| crystal | space group | system | method | remark | result | experimental value |
|---|---|---|---|---|---|---|
| HfFe4Pd | F-43m | - | r2SCAN | - | elastic constant C44 90.49 GPa; largest on-site spin moment 2.651 Bohr magnetons; Poisson's ratio (Hill) 0.284; polycrystalline longitudinal sound velocity 5.161 km s⁻¹; polycrystalline shear wave velocity 2.834 km s⁻¹; θ_D from elastic constants 393.0 K | - |
| Pd7Al3 | C2/m | - | MEAM (force field) | - | cell volume per atom 13.8 Å3/atom | - |
| ScFeC2 | Amm2 | - | HISS | - | computed band gap 0.00 eV | - |
| Hf6RhPb2 | P-62m | +2% [0001] uniaxial strain, lateral dimensions fixed | PBEsol | doubtful | elastic strain energy 3.935 meV atom⁻¹ | - |
| Hf3S5Te | P3m1 | - | rev-vdW-DF2 | - | cell volume per atom 23.1 Å3/atom | - |
| PbZn7O8 | P3m1 | - | PBEsol | - | electron effective mass 0.64 m₀ | - |
| Au4B4TeSSe6 | P1 | - | PBEsol | doubtful: the gap is so narrow that the bands may be inverted | harmonic average of the effective mass of holes over crystal directions 0.310 m₀ | - |
| Au7Co | Fm-3m | on the lattice of Ir7Co | HSE06 | - | bulk elastic modulus 421 GPa | - |
| PuNi5 | P6/mmm | under biaxial strain of +0.5% in the (0001) plane | MACE-MPA-0 (machine-learned potential) | - | cell volume per atom 13.8 Å3/atom | unstrained PuNi5 (P6/mmm): volume = 13.62 Å³/atom (diffraction) |
| SrNbF6 | Fm-3m | - | r2SCAN | - | cell volume per atom 21.2 Å3/atom | - |
| Ti2Cu3 | Cmcm | - | r2SCAN | - | density of states within about 0.2 eV of the Fermi energy 0.519 states/eV per atom; near-E_F spin polarization 17.43 %; largest on-site spin moment 0.577 Bohr magnetons | - |
| NiAg2Mn2O6 | R3 | P = 2 GPa | GW (G0W0@HSE06) | - | computed band gap 3.36 eV | - |
| Hf2S3 | C2/m | - | WC | - | density of states within about 0.2 eV of the Fermi energy 0.398 states/eV per atom | - |
| ZnSbAs | P3m1 | - | r2SCAN | doubtful | Fermi velocity averaged over the Fermi surface 9.338 10⁵ m/s | - |
| KAlSeTe | P21 | - | LDA | doubtful: it includes the strain energy of another functional's geometry | formation energy -0.98 eV atom⁻¹ | - |
| KBiSe2 | P4/mbm | at the lattice parameters of KAuSe2 | AM05 | - | density of states within about 0.2 eV of the Fermi energy 0.639 states/eV per atom | - |